Computed values

CdSn3O4 (space group Pmm2) | r2SCAN+rVV10 (remark: doubtful: it includes the strain energy of another functional's geometry) | formation energy: -1.33 eV/atom
AuAg2In3 (space group Fmm2) | PBEsol | formation energy: -0.03 eV/atom
yttrium iron silicide YFeSi (space group No. 129) | RPBE (remark: doubtful: it includes the strain energy of another functional's geometry) | formation energy: -0.54 eV/atom
BiSbSTe$_2$ (space group No. 160) | LDA | formation energy: -0.26 eV/atom
AuI (space group P63mc) | PBE | formation energy: 0.00 eV/atom [experimental value: AuI (P42/ncm): formation enthalpy = 0 eV/atom (powder, 298.15 K, evaluated thermochemical table)]
barium manganese oxide Ba$_3$Mn$_2$O$_5$ (space group No. 71) | PBE+U | formation energy: -2.46 eV/atom
beta-SnSe (space group Cmcm) | PET-OMat-S (machine-learned potential) (remark: doubtful: it includes the strain energy of another functional's geometry) | formation energy: -0.43 eV/atom [experimental value: formation enthalpy = -94.5 kJ/mol (β, 298 K)]
Ga$_3$PAsSb (space group No. 156) | PBE | formation energy: -0.26 eV/atom
Al$_4$NPSb$_2$ (space group No. 160) | r2SCAN (remark: doubtful: it includes the strain energy of another functional's geometry) | formation energy: -0.24 eV/atom
Sr$_2$SCl$_2$ (space group No. 72) | LDA (remark: doubtful: it includes the strain energy of another functional's geometry) | formation energy: -2.34 eV/atom
In$_2$B$_2$PBi$_3$ (space group No. 25) | PBEsol | formation energy: 0.40 eV/atom
intermetallic Co$_6$PtNi (space group No. 187) | r2SCAN | formation energy: -0.07 eV/atom